First-principles data

compound	space group	case	functional	remark	result	experiment
Pb2HfTiO6	Fm-3m	+0.75% biaxial strain in the (001) plane	PBE+U	-	volume 14 Å³ per atom	-
Ag3Cu4Al3	P3m1, No. 156	+4.5% equibiaxial strain in (0001), other strain components zero	GGA-PBEsol	-	density of states within about 0.2 eV of the Fermi level 0.273 states/eV per atom; mean in-plane stress, positive in tension 8.986 GPa	-
B2NP	P3m1, No. 156	+2% biaxial strain parallel to (11-20)	DFT-LDA	-	energy relative to the unstrained cell 12.54 meV/atom; mean in-plane stress, positive in tension 11.28 GPa	-
magnesium stannide	Fm-3m, No. 225	in the unit cell of Mg2Ge	SevenNet-0 (machine-learned potential)	-	shear modulus (Hill average) 16.91 GPa; Young's modulus (Hill average) 47.35 GPa; elastic constant C11 96.07 GPa; elastic constant C12 69.84 GPa; elastic constant C44 20.06 GPa; Poisson's ratio (Hill average) 0.400	-
Mo4S3Te5	Pm, No. 6	-1.5% biaxial strain parallel to (001)	PBE+rVV10L	-	computed band gap 0.6 eV	-
In4P2AsSb	P-42m, No. 111	-	MACE-MPA-0+D3(BJ) (machine-learned potential)	without LO-TO splitting	top optical phonon 303 cm⁻¹	-
magnesium metal	C2/m, No. 12	-	GGA-PBE	-	shear modulus (Hill average) 20.86 GPa; Young's modulus (Hill average) 52.75 GPa; energy relative to the P63/mmc structure -7.52 meV/atom; Poisson's ratio (Hill average) 0.264; longitudinal speed of sound in a polycrystal 6.067 km/s; transverse speed of sound in a polycrystal 3.435 km/s	Mg (P63/mmc): shear modulus = 16.5 GPa (298 K), Young's modulus = 44 GPa (tensile), transverse speed of sound = 3.05 km/s (drawn, annealed); Mg (phase not stated): Poisson's ratio = 0.28 (120 K), longitudinal speed of sound = 5.77 km/s (bulk (plate) velocity)
Ni2PAs	Amm2	-	GGA-PBEsol	-	volume 13 Å³ per atom	-
NbSiAs	P4/nmm, No. 129	-	GGA-PBEsol	-	volume 16 Å³ per atom	volume = 16.04 Å³/atom (diffraction)
W2TeO9	Cmmm, No. 65	-	GGA-PBE	doubtful	hole mass (harmonic mean over directions) 1.750 m_e	-
Ge2SSe	Pmn21	-	rev-vdW-DF2	-	mean electron mass 0.26 electron masses	-
hcp ruthenium metal	P63/mmc, No. 194	pressure: 4 GPa	GGA-PBE	-	density of states within about 0.2 eV of the Fermi level 0.785 states/eV per atom	-
GeSi5C6	P3m1, No. 156	-	PBE0@PBE	-	computed smallest direct gap 4.771 eV	-
NaCl-type terbium mononitride	-	uniaxial strain ε = +0.8% along [111]	GGA-PBE	-	computed band gap 0.0 eV	-
tin	Pm-3m, No. 221	-	PET-MAD-S 1.6 (machine-learned potential)	-	volume 29 Å³ per atom	Sn (I41/amd): volume = 27.06 Å³/atom (298 K, diffraction)
Zn3InAlO6	R3m, No. 160	+1% biaxial strain parallel to (0001)	PET-OMat-S (machine-learned potential)	-	volume 12 Å³ per atom	-
SnSi	F-43m, No. 216	Pmm2 chemical order, 100% hetero-pairs	PET-OMat-S (machine-learned potential)	-	energy relative to the Pmma order -13.54 meV/atom	-
wurtzite gallium(III) phosphide	P63mc, No. 186	-	GFN1-xTB (tight binding)	-	shear modulus (Hill average) 37.83 GPa; Young's modulus (Hill average) 96.00 GPa; elastic constant C11 124.2 GPa; elastic constant C12 48.29 GPa; elastic constant C13 32.81 GPa; elastic constant C33 146.5 GPa	GaP (F-43m): shear modulus = 56.5 GPa, Young's modulus = 140 GPa
Cr3Si-type Nb3Sb	-	-	r2SCAN meta-GGA	doubtful: it includes the strain energy of another functional's geometry	energy of formation -0.4 eV per atom	-
KFeSSe	Cc	+2.4% biaxial strain in the (001) plane	GGA-PBE	not the ground state	net moment 0.7 μB per atom	-
TaPbS2	P63/mmc	-	GGA-PBEsol	-	energy of formation -1.0 eV per atom	-
MnBiSbTe4	-	ultrathin sheet, biaxial in-plane strain ε = +2.4%	PBE+U	-	largest spin moment on one atom 4.594 μB	-
L12 Co3Al	-	-	GGA-PBEsol	-	density 7.714 g/cm³; mean distance to the nearest neighbour 2.494 Å; lattice constant a 3.527 Å; mean distance from the Co site to its 12 nearest neighbours 2.494 Å	-
YInAl2N4	Pmmm, No. 47	pressure: 2.5 GPa	GGA-PBEsol	-	longest distance from Al to its first shell of neighbours 2.254 Å; change in volume -1.215 %	-